DFT results

- rhombohedral Sn2Te3 [R-3m]: r2SCAN+rVV10 (remark: doubtful: it relaxed to a cell whose proportions differ from the given one's by over 8%) volume 32.7 Å³ per atom
- tetragonal Pd3NbTa [P4mm], cell parameters taken from TaNbNi3: vdW-DF-C09 density of states within about 0.2 eV of the Fermi level 0.674 states/eV per atom
- hexagonal AlTi4C2O [P-6m2]: HISS computed band gap 0.00 eV
- trigonal Al3Ga3As2Sb4 [P3m1]: DFT-PBEsol formation energy -0.14 eV per atom
- monoclinic BiAlO3 [C2/m], (001)-plane biaxial strain: -1%: DFT-PBEsol electron effective mass 0.73 electron masses
- PdTe5 [C2/m]: DFT-PBEsol (remark: doubtful: it relaxed to a cell whose proportions differ from the given one's by over 8%) volume 27.4 Å³ per atom
- TaNb3AsP3 [Cm], -3% biaxial strain in the (001) plane: DFT-r2SCAN volume 15.7 Å³ per atom
- rhombohedral Cd3MgS2Se2 [R3m], (0001)-plane biaxial strain: +3%: TPSSh computed smallest direct gap 1.126 eV
- monoclinic BeSnPBi [Cc]: PET-OMAD-S (machine-learned potential) lowest optical phonon at the zone centre (negative if imaginary) 52.37 cm⁻¹
- ZrTiPd2Cu2Al2 [P-4m2], +2.25% uniaxial strain along [001]: DFT-r2SCAN density of states within about 0.2 eV of the Fermi level 0.431 states/eV per atom, energy relative to the unstrained cell 1.832 meV/atom, uniaxial stress, positive in tension 1.574 GPa
- tetragonal CsLi2ICl2 [I-42m]: DFT-PBEsol shear modulus (Hill average) 3.15 GPa, Young's modulus (Hill average) 8.85 GPa, elastic constant C11 23.88 GPa, elastic constant C12 14.93 GPa, elastic constant C13 17.14 GPa
- NiPb4 [P3121]: SevenNet-l3i5 (machine-learned potential) elastic constant C44 7.39 GPa, Poisson's ratio (Hill average) 0.400, longitudinal speed of sound in a polycrystal 2.066 km/s, transverse speed of sound in a polycrystal 0.844 km/s, elastic Debye temperature 94.69 K
- cubic CuBC4N4 [P-43m]: LAK (remark: doubtful) hole mass (harmonic mean over directions) 4.205 m_e
- Mn2CoSn [F-43m], at 20 GPa: DFT-r2SCAN magnetic moment 2.10 μB per atom; vs observed: Mn2CoSn (F-43m) at ambient pressure: saturation moment per atom 0.745 μB (polycrystal, 5 K, SQUID)
- Cs3O4F [I4/mmm], at 2 GPa: DFT-PBEsol density of states within about 0.2 eV of the Fermi level 1.274 states/eV per atom
- tetragonal ZnSnO2 [P4mm]: r2SCAN+rVV10 volume 16.5 Å³ per atom
- NaNCO [Cm]: DFT-HSE06 computed smallest direct gap 6.219 eV, hole mass (harmonic mean over directions) 2.404 m_e
- rhombohedral Sn5S2Se2Te [R3m]: mTASK electron effective mass 0.24 electron masses
- TaIr [Pm-3m]: PET-OMat-S (machine-learned potential) volume 16.6 Å³ per atom; vs observed: TaIr (Pmma): volume 15.47 Å³/atom (diffraction)
- tetragonal Au2NiPd3 [P4/mmm]: DFT-PBEsol density of states within about 0.2 eV of the Fermi level 0.919 states/eV per atom, spin polarisation near the Fermi level -53.02 %, shear modulus (Hill average) 54.04 GPa, Young's modulus (Hill average) 148.4 GPa, elastic constant C12 142.5 GPa, elastic constant C13 179.0 GPa
- L10 CuAu, -0.8% strain applied along the [110] axis: HSEsol density of states within about 0.2 eV of the Fermi level 0.232 states/eV per atom
- FeIr2Al3 [P4/mmm]: optB88-vdW (remark: doubtful: it includes the strain energy of another functional's geometry) formation energy -0.75 eV per atom
- Ca2AuP [R3m]: LC-ωPBE+SOC volume 27.5 Å³ per atom
- cubic NiV7 [Im-3m]: DFT (LDA) computed band gap 0.00 eV
- tetragonal B5H9 [I4mm]: r2SCAN+D3(BJ) electron effective mass 1.05 electron masses
- tetragonal Mo3V2Ta [I4/mmm], cell parameters taken from TaNb2Mo3: DFT-r2SCAN density of states within about 0.4 eV of the Fermi level 0.982 states/eV per atom
- tetragonal CrRaS2 [P4/nmm]: DFT-PBEsol formation energy -1.25 eV per atom
- trigonal MgSr2S3 [P-3m1]: WC bulk modulus 59 GPa
- monoclinic La6SbBi5 [C2/m], +1.5% axial strain along [100] at fixed cross-section: DFT-r2SCAN mean distance to the nearest neighbour 3.319 Å, shortest distance from Sb to its first shell of neighbours 3.304 Å, longest distance from Sb to its first shell of neighbours 3.329 Å
- orthorhombic Zn3CdSe3Te [Imm2]: PET-MAD-S 1.6+D3(BJ) (machine-learned potential) bulk modulus 55 GPa
- alpha-TeVO4, (100)-plane biaxial strain: +0.5%: DFT-r2SCAN computed band gap 0.85 eV
- monoclinic TiZrK2O6 [Cm], +1.6% axial strain along [100] at fixed cross-section: r2SCAN+rVV10 electron effective mass 1.67 electron masses